NaGeSbO5 (C2/c): calculated and measured properties

Volume: calculated: hybrid DFT (HSE06) 12.41 Å³/atom; the RPA on the volume (on PBEsol's orbitals) 12.27 Å³/atom; r2SCAN+rVV10 12.19 Å³/atom; DFT (PBE) 12.91 Å³/atom; DFT (r2SCAN) 12.35 Å³/atom | lab: 12.40 Å³/atom (diffraction); 12.21 Å³/atom (diffraction)